formula & symmetry & case & experiment & method & result \\
\hline
Ag5 Ni1 Sn2 & Pmm2 & -2% uniaxial strain along [100] & - & PBEsol & D(E) averaged from about 0.2 eV below to about 0.2 eV above E$_{F}$ 0.317 states/eV per atom \\
indium monotelluride & C2/m & -4.5% biaxial strain in the (001) plane & unstrained InTe (I4/mcm): band gap = 0.22 eV (polycrystal, optical absorption) & PBE+D3(BJ) & calculated minimum direct band gap 0.444 eV \\